DFT results

1. CsGdHgSe3 (Cmcm): revPBE (remark: in its own antiferromagnetic order) net moment 0.00 μB/atom
2. hcp gadolinium (P63/mmc): r²SCANh net moment 7.97 μB/atom; vs experiment: saturation moment per atom = 7.63 μB (0 K)
3. skutterudite CeRu4P12: revTPSS net moment 0.00 μB/atom
4. Heusler Pd2TiSn (Fm-3m): r2SCAN meta-GGA net moment 0.00 μB/atom
5. Fe3Al2Si4 (Cmcm): MS2 (remark: in its own antiferromagnetic order) net moment 0.00 μB/atom
6. chalcopyrite manganese germanium diphosphide: r²SCAN0 (remark: in its own antiferromagnetic order) net moment 0.00 μB/atom
7. HoRh (Pm-3m): OFR2 (remark: 4f moments left out) net moment 0.00 μB/atom
8. full-Heusler Pd2HfGa: revTPSS net moment 0.00 μB/atom
9. L21 Ni2TiGa: DFT (PBEsol) net moment 0.00 μB/atom
10. Heusler Ni2HfGa: optB86b-vdW net moment 0.00 μB/atom
11. L10 FePt (P4/mmm): r2SCAN meta-GGA net moment 1.78 μB/atom; vs experiment: net moment = 1.7 μB/atom
12. half-Heusler GdPdBi: LAK (remark: in its own antiferromagnetic order) net moment 0.00 μB/atom